Calculated properties

[r²SCAN] Ba3FeTa2O9 [C2/m, No. 12]: net magnetization = 0.27 Bohr magnetons per atom
[GGA-PBE] Hf4CrN5 [I4/m, No. 87], -3% (001) biaxial strain, out-of-plane dimension fixed: density of states N(E) averaged over approximately EF ± 0.2 eV = 0.361 states/eV per atom, degree of spin polarisation around EF = 16.06 %, largest atomic spin magnetic moment = 2.588 μ_B
[GGA-PBE] ordered InP0.25As0.5Sb0.25 [R3m, No. 160], -2.25% (0001) biaxial strain, out-of-plane dimension fixed: theoretical bandgap energy = 0.00 eV
[GGA-PBE] SnSe2, sheet, +2.4% uniaxial strain in its plane, at right angles to a shortest lattice vector, other dimensions held: average nearest-neighbor distance = 2.748 Å, vertical distance between the top and bottom atoms = 3.163 Å, shortest bond length from Se to its first coordination sphere = 2.748 Å, longest Se–neighbour distance in the first coordination sphere = 2.780 Å
[RPBE] LiScZr2 [Pmm2, No. 25], pressurized to 6 GPa: density of states N(E) averaged over approximately EF ± 0.2 eV = 1.104 states/eV per atom
[r²SCAN] ordered Sr0.5Ca0.5SnO3 [Fm-3m, No. 225]: theoretical bandgap energy = 2.40 eV
[GGA-PBE] ZrNbCN [P4mm, No. 99], (001) biaxial strain, ε = -3%: a-axis lattice constant = 3.123 Å, unit cell dimension c = 18.44 Å, density ρ = 7.760 g/cm3, average nearest-neighbor distance = 2.209 Å, shortest bond length from N to its first coordination sphere = 2.209 Å, longest N–neighbour distance in the first coordination sphere = 2.396 Å
[GGA-PBEsol] ordered Sr0.5Ca0.5TiO3 [Cmcm, No. 63], (010) biaxial strain, ε = -0.75%: longest Ti–neighbour distance in the first coordination sphere = 1.951 Å, lattice strain perpendicular to the (010) planes = 0.643 %
[LDA] ordered Hf0.5Zr0.5O2 [I41/amd, No. 141]: mean atomic volume = 10.5 Å³/atom
[PBE+D3] AuIn [P3m1, No. 156]: density of states N(E) averaged over approximately EF ± 0.4 eV = 0.343 states/eV per atom
[MACE-MPA-0 (machine-learned potential)] Ga2NAs [P3m1, No. 156], [11-20]–[1-100] shear strain: +3%: strain-induced change in total energy = 1.443 meV/atom, shear stress σs = 0.889 GPa
[GGA-PBE] BaZnAsF [P4/nmm, No. 129]: Voigt–Reuss–Hill shear modulus = 23.67 GPa, Hill-averaged Young's modulus = 61.17 GPa, elastic stiffness coefficient c11 = 100.4 GPa, elastic stiffness coefficient c12 = 23.16 GPa, elastic stiffness coefficient c13 = 32.66 GPa
[PET-MAD-S 1.6 (machine-learned potential)] B20 RuGe: mean atomic volume = 14.4 Å³/atom
[r²SCAN] tetragonal PtS: mean atomic volume = 18.7 Å³/atom; vs expt.: volume 18.36 Å³/atom (diffraction)
[MACE-MPA-0 (machine-learned potential)] IrPdNi6Si8 [Pm, No. 6] (remark: without LO-TO splitting): highest phonon wavenumber at q = 0 (without LO–TO splitting) = 395 1/cm
[GGA-PBE] ordered CuGa0.5Al0.5O2 [P2/m, No. 10], cell parameters taken from Cu2InAlO4 (remark: without LO-TO splitting): highest phonon wavenumber at q = 0 (without LO–TO splitting) = 634 1/cm
[r2SCAN+rVV10] Fe2CoPt [Immm, No. 71]: density of states N(E) averaged over approximately EF ± 0.2 eV = 0.598 states/eV per atom, mean Fermi velocity ⟨vF⟩ = 4.191 10⁵ m/s, degree of spin polarisation around EF = -60.29 %, largest atomic spin magnetic moment = 3.036 μ_B
[SCAN] SnSi2Ge3 [P3m1, No. 156], uniaxial [1-100] strain of +1.6%: density of states N(E) averaged over approximately EF ± 0.2 eV = 0.025 states/eV per atom
[GGA-PBEsol] ordered Zr0.5Ti0.5Si [Pmmn, No. 59], pressurized to 4 GPa: mean atomic volume = 15.7 Å³/atom
[GGA-PBEsol] Mn3Co2Ni7 [P2/m], +1.6% biaxial strain in the (001) plane, other dimensions held: density of states N(E) averaged over approximately EF ± 0.4 eV = 1.325 states/eV per atom, degree of spin polarisation around EF = 13.36 %, largest atomic spin magnetic moment = 2.850 μ_B, strain-induced change in total energy = 8.224 meV/atom, mean in-plane normal stress in the tension-positive convention = 7.024 GPa
[LDA] Ti3Mo3C5 [Cm]: mean atomic volume = 10.7 Å³/atom
[WC] NbSeTe, sheet: density of states N(E) averaged over approximately EF ± 0.2 eV = 1.020 states/eV per atom
[GGA-PBEsol] ordered Ga0.5Al0.5As [P3m1, No. 156], (0001) biaxial strain, ε = -0.75%: theoretical bandgap energy = 0.87 eV
[GGA-PBE] ordered Na0.5Li1.5CO3 [C2/m, No. 12], pressurized to 4 GPa (remark: doubtful): average electron effective mass = 0.88 m_e